DFT results

According to r2SCAN+U, rhombohedral iron aluminum oxide FeAlO3 [R-3] (remark: without scattering by spins) has a lattice thermal conductivity along a at 300 K by the Boltzmann equation in r2SCAN+U of 16.46 W/(m K), a lattice thermal conductivity along b at 300 K by the Boltzmann equation in r2SCAN+U of 16.46 W/(m K), a lattice thermal conductivity along c at 300 K by the Boltzmann equation in r2SCAN+U of 16.98 W/(m K), a lattice thermal conductivity in its best direction at 300 K by the Boltzmann equation in r2SCAN+U of 16.98 W/(m K) and a mean lattice thermal conductivity with one isotope of each element at 300 K by the Boltzmann equation in r2SCAN+U of 16.68 W/(m K).

According to r2SCAN+rVV10, the (103) facet of tetragonal silver beryllium tin sulfide Ag2BeSnS4 [I-42m] has a surface energy of 0.66 J/m².

At the HSE level, 15R-ZnS [R3m] shows a highest vibration at Γ, without the longitudinal shift, in HSE06 of 341 cm⁻¹, a strength of the strongest infrared line in HSE06 of 342 km/mol per formula unit, a strength per volume of all the infrared lines in HSE06 of 13.83 km/mol per Å³, a share of the strongest infrared line in the strength of all, in HSE06 of 62 % and a frequency of the strongest infrared line in HSE06 of 272 cm⁻¹. As measured, ZnS (F-43m) has a highest zone-centre phonon of 277 cm⁻¹ (Raman scattering at room temperature).

At the r2SCAN+rVV10 level, the (111) facet of orthorhombic sodium mercury fluoride NaHgF3 [Pnma] (remark: perhaps lowered by a distortion) shows a surface energy of 0.49 J/m².

According to r2SCAN, for the best-conducting or the mean polarisation, Hf8C3N2 [C2/m] (remark: above a zero of ε1 at 1.40 eV that is too damped to count) has an energy of the lowest plasmon for the best-conducting or the mean polarisation of 20.92 eV.

According to Boltzmann equation in r2SCAN, langasite-type Ca3Ga3TaSi2O14 has a mean width of the phonons, as a share of their frequency, at 300 K by the Boltzmann equation in r2SCAN of 13.91 %.

According to r²SCAN, orthorhombic ScPtCu2 intermetallic [Pmmn] has a formation energy of -0.61 eV per atom.

According to r²SCAN, cubic LuMg2 intermetallic [Fd-3m] has a phonon-limited resistivity at 300 K of 18.2 μΩ cm.

According to HSE, sulvanite-type Cu3NbS4 has a computed band gap of 2.68 eV.

At the r2SCAN, from the optical spectrum level, CaLaGe3 [Cmcm] shows a plasma energy of the free electrons of 2.98 eV.

According to r²SCAN, ZrReSi [P-62m] has a computed band gap of 0.00 eV.

At the r²SCAN level, rhombohedral zinc indium chromium sulfide Zn2InCr3S8 [R-3m] shows a magnetic moment of 0.00 μB per atom.